formula & space group & case & method & remark & result & experiment \\
\hline
Mg2AsBr & R-3m & ε_biax = +1% in the (10-10) plane, all other strains zero & DFT-PBE & - & mean distance to the nearest neighbour 2.771 Å; shortest distance from As to its first shell of neighbours 2.655 Å; longest distance from As to its first shell of neighbours 2.661 Å & - \\
monoclinic In$_{3}$GaTe$_{4}$ & Cm, No. 8 & - & PBE+D3 & doubtful: it includes the strain energy of another functional's geometry & energy of formation -0.35 eV per atom & - \\
cubic PtLiSi & F-43m, No. 216 & - & DFT-PBEsol & - & lowest optical phonon at the zone centre (negative if imaginary) 264.3 cm⁻¹ & - \\
hexagonal Ga$_{2}$AlBN$_{4}$ & P-6m2, No. 187 & - & RPBE & doubtful & hole mass (harmonic mean over directions) 1.515 m_e & - \\
CuAu-ordered GaAlN$_{2}$ & - & - & DFT-PBEsol & - & lowest optical phonon at the zone centre (negative if imaginary) 251.5 cm⁻¹; mean electronic relative permittivity 5.186; long-wavelength refractive index (mean over directions) 2.277; birefringence (extraordinary less ordinary index) -0.006 & Al0.5Ga0.5N (alloy, P63mc): electronic permittivity 4.4 (film, in the basal plane, infrared ellipsometry) \\
monoclinic CdZn$_{3}$S$_{4}$ & Pm, No. 6 & (100)-plane biaxial strain: -1.6% & PBE0 & - & computed band gap 3.44 eV & Cd0.25Zn0.75S (alloy, P63mc): band gap 3.2 eV (film, optical absorption) \\
rhombohedral BaGeF$_{6}$ & R-3m, No. 166 & under biaxial strain of +2.4% in the (0001) plane, other dimensions fixed & WC & - & computed smallest direct gap 5.265 eV & - \\
Mo2Se3Te & Imm2 & +3% biaxial strain in the (010) plane, other dimensions held & DFT (LDA) & doubtful: the gap is so narrow that the bands may be inverted & hole mass (harmonic mean over directions) 0.925 m_e & - \\
orthorhombic Ti$_{2}$TaMoSi$_{4}$ & Pmm2, No. 25 & - & PET-OMat-S (machine-learned potential) & - & bulk modulus 158 GPa & - \\
tetragonal La$_{3}$Ti$_{2}$N$_{3}$O$_{4}$ & I-4m2, No. 119 & (001)-plane biaxial strain: -1.5% & PBE0 & - & computed band gap 3.08 eV & - \\
α-NaVO$_{3}$ & - & (100)-plane biaxial strain: +0.5% & DFT-PBEsol & - & longest distance from O to its first shell of neighbours 1.802 Å; strain normal to the (100) plane -0.493 % & - \\
Be2Ir4GaAl & R-3m & +1.6% biaxial strain in the (0001) plane, other dimensions held & LAK & - & density of states within about 0.2 eV of the Fermi level 0.225 states/eV per atom & - \\
B20 RuGe & P2$_{1}$3, No. 198 & at p = 4 GPa & HSE06@PBE & doubtful: the step to a band edge, which was taken from another method's bands, may not hold here & computed smallest direct gap 0.355 eV & RuGe (B20 cubic, P213) at ambient pressure: band gap 0.15 eV (ceramic, electrical resistivity) \\
Lu2Si2O7 & C2/m & -2.4% uniaxial strain along [100] & revPBE+D3 & - & computed band gap 5.08 eV & unstrained Lu2Si2O7 (C2/m): optical gap 7.15 eV (10 K, exciton peak in synchrotron VUV luminescence excitation) \\
trigonal Cd$_{4}$SeTe$_{3}$ & P3m1, No. 156 & (0001)-plane biaxial strain: -2% & DFT-r2SCAN & - & hole mass (harmonic mean over directions) 0.240 m_e; energy relative to the unstrained cell 7.040 meV/atom; mean in-plane stress, positive in tension -1.557 GPa & - \\
orthorhombic Ga$_{2}$AlAsSb$_{2}$ & Imm2, No. 44 & (001)-plane biaxial strain: -3% & DFT-PBE & - & volume 26.9 Å³ per atom & - \\
tetragonal NaLiBr$_{2}$ & P4/mmm, No. 123 & - & DFT-HSE06 & - & computed smallest direct gap 5.755 eV & - \\
Al2SeS & R3m & - & r²SCAN+rVV10 & - & mean electron mass 0.50 electron masses & - \\
tetragonal HfNbN$_{2}$ & P4/mmm, No. 123 & - & DFT (LDA) & doubtful: it includes the strain energy of another functional's geometry & energy of formation -1.75 eV per atom & - \\
Sb$_{2}$Se$_{2}$Te & - & 2D slab, -0.8% equibiaxial in-plane strain & GLLB-SC & - & mean electron mass 0.15 electron masses & - \\
rhombohedral HgSnAsBi & R3m, No. 160 & - & DFT-r2SCAN & - & computed band gap 0.00 eV & - \\
WMoS$_{4}$ & - & 2D slab & DFT-PBE & - & ionization potential 5.82 eV & - \\
NaLi2CuTiSe4 & P-42m & at 2 GPa & DFT-HSE06 & - & computed smallest direct gap 2.983 eV & - \\
cubic TlMnLaMoO$_{6}$ & F-43m, No. 216 & - & DFT-PBE & - & density 7.671 g/cm³; mean distance to the nearest neighbour 2.138 Å; lattice constant a 7.995 Å; mean distance from the Mn site to its 6 nearest neighbours 2.042 Å & - \\